First-principles data

At the DFT-r2SCAN level, a (0001)-oriented KCdZn<sub>2</sub>(BO<sub>3</sub>)<sub>2</sub>F surface (P-31c) (outermost layer half a layer of KF, subsurface Zn) shows a surface energy of 0.5 J/m².
According to DFT-r2SCAN, a neutral germanium vacancy in Ti<sub>4</sub>Cr<sub>2</sub>Ge<sub>5</sub> (Ibam) (site 8j at 0.1 0.57 0, Ge-rich) has a unrelaxed formation energy of 2.26 eV and a change of net moment of 0.0 μB.
According to r²SCAN with HSE06 band edges, aluminum on the germanium site in hexagonal GeO<sub>2</sub> has a unpaired electrons (charge +1) of 0.00, a unpaired electrons (charge 0) of 1 and a unpaired electrons (charge -1) of 0.00.
According to DFT-HSE06, a random alloy of Ba2V0.5As1.5O7 (P-1) has a calculated band gap with spin-orbit coupling of 5.27 eV.
According to r²SCAN with HSE06 band edges, magnesium on the copper site in wurtz-stannite Cu<sub>2</sub>CdSnS<sub>4</sub> (in the growth that favours it most) has a formation energy with Fermi level in mid gap of 0.36 eV.
According to DFT-HSE06, a (-112)-oriented NaTbP<sub>2</sub>S<sub>6</sub> surface (P-1) (outermost layer half a layer of S, subsurface half a layer of S and S, from the bulk band edges) (remark: 4f levels left out) has an ionization potential of 6.8 eV.
At the DFT-HSE06 level, a (100)-oriented La<sub>2</sub>SiO<sub>4</sub>Se surface (Pbcm) (outermost layer Se, subsurface La, from the bulk band edges) shows an electron affinity of 2.2 eV.
At the r²SCAN with HSE06 band edges level, carbon on the germanium site in zinc-blende GeSi (in the growth that favours it most) shows a formation energy with Fermi level at valence band top (charge 0) of 2.56 eV, a formation energy with Fermi level at valence band top (charge -1) of 3.75 eV and a formation energy with Fermi level at valence band top (charge -2) of 5.36 eV.
At the DFT-HSE06 level, a (100)-oriented AgCu<sub>2</sub>TaS<sub>4</sub> surface (P-42m) (outermost layer half a layer of Cu, subsurface 2 S, from the bulk band edges) shows an electron affinity of 2.5 eV.
According to r²SCAN with HSE06 band edges, La on Zr's site in ZrO2 (P42/nmc) has an emission width at 300 K (electron capture at charge 0) of 0.75 eV.
At the PBE0 level, a pair made of chlorine on the oxygen site and gallium on the zinc site in ZnO shows a binding energy (positive if they attract) (Cl_O(+1) + Ga_Zn(+1) → Cl_O–Ga_Zn(+2)) of -0.89 eV.
At the r²SCAN with HSE06 band edges level, a beryllium vacancy in CdBe<sub>2</sub>Se<sub>3</sub> (Fdd2) (site 8a at 0 0 0.5) (remark: further charges may be stable) shows a zero phonon line (electron capture at charge -1) of 2.20 eV, a relaxation energy (electron capture at charge -1) of 0.46 eV, a mean phonon energy (electron capture at charge -1) of 38 meV, a lower bound on the Huang Rhys factor (electron capture at charge -1) of 12.3, a classical barrier to nonradiative capture (electron capture at charge -1) of 1.62 eV and an emission peak if radiative (electron capture at charge -1) of 1.73 eV.
At the DFT-r2SCAN level, a disordered solid solution of Ti<sub>x</sub>Lu<sub>1−x</sub>B<sub>2</sub> (x = 0.5) (P6/mmm) shows a mean nearest neighbour distances (Ti–B) of 2.48 Å and a mean nearest neighbour distances (Lu–B) of 2.53 Å.
According to DFT-r2SCAN, a random alloy of ZrZnV (Fd-3m) has a volume of 17 Å³ per atom.
At the DFT-r2SCAN level, a neutral oxygen vacancy in SnGeO<sub>4</sub> (I4<sub>1</sub>md) (site 8b at 0 0.19 0.27, O-rich) shows a defect formation energy of 4.3 eV.
At the r²SCAN with HSE06 band edges level, Ir vacancy in IrP2 (P21/c) (remark: further charges may be stable) shows a zero phonon line (hole capture at charge -1) of 0.86 eV, a relaxation energy (hole capture at charge -1) of 0.13 eV, a mean phonon energy (hole capture at charge -1) of 34 meV, a lower bound on the Huang Rhys factor (hole capture at charge -1) of 3.7, a classical barrier to nonradiative capture (hole capture at charge -1) of 1.08 eV and an emission peak if radiative (hole capture at charge -1) of 0.74 eV.
At the DFT-HSE06 level, a (110)-oriented Cu(NH<sub>3</sub>)<sub>2</sub>Br surface (C2/c) (outermost layer 2 H, subsurface Br, from the bulk band edges) shows an electron affinity of 1.9 eV.
At the r²SCAN+rVV10 level, a (20-1)-oriented CaSb<sub>2</sub>F<sub>8</sub> surface (C2/m) (outermost layer F, subsurface F and 2 F) shows a tensile surface stress averaged over directions of 0.2 N/m.
According to r²SCAN with HSE06 band edges, interstitial hydrogen in YScO<sub>2</sub>Se (P2<sub>1</sub>/m) has a transition level above valence band (+1/-1) of 1.67 eV and a transition level below conduction band (+1/-1) of 1.58 eV.
According to DFT-r2SCAN, the (-212) surface of Pd13B2 (P-1) (ending in Pd13B2 over Pd13B2) has a surface energy of 1.7 J/m².
According to DFT-HSE06, a (101)-oriented FePdTeO<sub>6</sub> surface (P4<sub>2</sub>nm) (outermost layer O, subsurface FeO, from the bulk band edges) has an electron affinity of 6.0 eV.
According to DFT-HSE06, the (001) surface of CaPdF4 (I4/mcm) (ending in half a plane of Pd over 2 F, from the bulk band edges) has an ionization potential of 8.2 eV.
At the r²SCAN with HSE06 band edges level, an oxygen vacancy in rhombohedral YOF (in the growth that favours it most) (remark: further charges may be stable) shows a formation energy with Fermi level at valence band top (charge +2) of -8.47 eV, a formation energy with Fermi level at valence band top (charge +1) of -4.09 eV, a formation energy with Fermi level at valence band top (charge 0) of 0.70 eV, a formation energy with Fermi level at valence band top (charge -1) of 6.66 eV and a formation energy with Fermi level at valence band top (charge -2) of 12.89 eV.
At the DFT-r2SCAN level, the (110) surface of Ba4Cu3Ge20 (Pm-3n) (ending in half a plane of BaCu over Ge) shows a tensile surface stress averaged over directions of -0.2 N/m.
According to DFT-r2SCAN, a (100)-oriented rock-salt NaH surface (outermost layer NaH, subsurface NaH) has an outer atoms move out from slab middle (Na) of -0.01 Å and an outer atoms move out from slab middle (H) of 0.01 Å.
According to r²SCAN+rVV10 with HSE06 band edges, interstitial hydrogen in InP (in the growth that favours it most) (remark: further charges may be stable) has a formation energy with Fermi level at valence band top (charge -1) of 3.31 eV.
At the r²SCAN+rVV10 level, a (100)-oriented C<sub>28</sub>H<sub>28</sub>CdCl<sub>2</sub>N<sub>8</sub> surface (P-1) (outermost layer half a layer of H, subsurface CH, CH (out of C<sub>2</sub>H<sub>3</sub>Cl), C (out of 3 C), H, C, CH, 2 C (out of 3 C), CH<sub>2</sub>Cl (out of C<sub>2</sub>H<sub>3</sub>Cl), H, H, H, C<sub>2</sub>N<sub>2</sub>, half a layer of H and H) shows an outer atoms move out from slab middle (H) of -0.36 Å.
According to DFT-r2SCAN, a (010)-oriented TiBi<sub>2</sub> surface (Fddd) (outermost layer Bi, subsurface Ti<sub>2</sub>Bi<sub>2</sub>) has a work function of 4.2 eV.
According to DFT-r2SCAN, a (010)-oriented ZrCr<sub>2</sub> surface (Cmcm) (outermost layer Cr, subsurface 2 Zr) has a moment within spheres of topmost atoms (Cr) of 3.46 μB.
In experiments on CoCr2O4 (Fd-3m), the volume is 10.34 Å³/atom (diffraction). According to r²SCAN+U, spinel CoCr2O4 (Fd-3m) has a volume of 10 Å³ per atom.
According to DFT-r2SCAN, Rb6PtSn (Amm2) has a calculated band gap of 0.0 eV.
According to r²SCAN+rVV10, electron self-trapping in C<sub>20</sub>H<sub>10</sub>F<sub>2</sub>N<sub>2</sub>O<sub>2</sub> (P-1) (remark: the carrier may be free) has a trapping energy of 0.15 eV, a level below conduction band of 0.39 eV and a distortion energy of 0.24 eV.